With r2SCAN+U, with Gd³⁺ and U = 5 eV, we obtain for GdP5 in P21/m (U: 5, valence: 3) a position of the highest filled 4f level by r2SCAN+U of -8.0 eV and a position of the lowest empty 4f level by r2SCAN+U of 3.8 eV.
Calculations on In2ZrBr6 in P4/mnc with r2SCAN+rVV10 yield a formation energy of -1.24 eV per atom.
Calculations on K5Br7 in C2/m with the Bethe-Salpeter equation (on r2SCAN's bands) yield a binding energy of the lowest singlet exciton by the Bethe-Salpeter equation of 2.591 eV and a height of the lowest singlet exciton above the lowest triplet of 620.6 meV.
As measured, BN (hexagonal (layered), P63/mmc) has a smallest direct gap of 6.42 eV (film, 300 K, photocurrent excitation spectroscopy). Calculations on boron nitride in P-6m2 with DFT-HSE06 yield a calculated least direct gap of 5.72 eV.
With DFT-r2SCAN, we obtain for LiZn3 in Cmcm a net magnetic moment of 0.00 μB per atom.
Calculations on YCo2Al2C in P4/mmm with DFT-r2SCAN (remark: the magnetic order is undecided) yield a largest atomic moment of 0.86 μB, a magnetisation of 0.25 T, a size of the spin polarisation at Fermi level of 27 % and a lead of parallel spins over the best other order of 1.7 meV per magnetic atom.
With DFT-r2SCAN, we obtain for Ti2CH in P3m1 a volume of 10.2 Å³ per atom.
With DFT-PBEsol, we obtain for palladium monotelluride in Fm-3m a net magnetic moment of 0.00 μB per atom.
Calculations on Ti2B2C in R-3m with DFT-r2SCAN yield a lowest plasma frequency of any direction of 3.72 eV, a highest plasma frequency of any direction of 4.03 eV, a root-mean-square Fermi velocity of 7.10 10⁵ m/s, a resistivity times mean free path of 24.7 10⁻¹⁶ Ω m², a resistivity times mean free path, along the best axis of 23.0 10⁻¹⁶ Ω m² and a resistivity times mean free path, along the worst axis of 25.7 10⁻¹⁶ Ω m².
When MnTiO3 (R-3) is measured, the density is 4.54 g/cm³ (pyrophanite). With r2SCAN+U, we obtain for pyrophanite (manganese titanate) a density of 4.59 g/cm³ and an energy above competing phases of -32 meV/atom.
Measurements on ZnAl2S4 (Fd-3m) find a density of 3.25 g/cm³ (spinel, experimental density). Calculations on ZnAl2S4 in Fd-3m with DFT-r2SCAN yield a density of 3.27 g/cm³, an energy above competing phases of -27 meV/atom and a cohesive energy of 4.13 eV/atom.
With DFT-r2SCAN, we obtain for Na2Lu2B2TeO10 in P21/c a formation energy of -2.63 eV per atom.
With r2SCAN+rVV10, we obtain for NaInSe2 in Fdd2 a shear modulus of 13.4 GPa and a Young's modulus of 33.3 GPa.
Calculations on rocksalt beryllium selenide with DFT-r2SCAN yield a net magnetic moment of 0.00 μB per atom.
Calculations on SrLaTl2 in Fm-3m with DFT-PBE yield a density of 7.97 g/cm³, an energy above competing phases of 24 meV/atom, a cohesive energy of 2.87 eV/atom and a states at Fermi level of 0.93 per eV per atom.
Calculations on ordered HfSn0.5Ge0.5Te3 in Cm (gap: G0W0, wavelength: 1064, thickness: 500) with r2SCAN+rVV10 with independent particles and G0W0's gap, where absorption reaches 1 per μm (remark: by direct transitions alone, 0.22 eV above the indirect gap) yield a photon energy at which absorption reaches 1 per μm of 0.86 eV.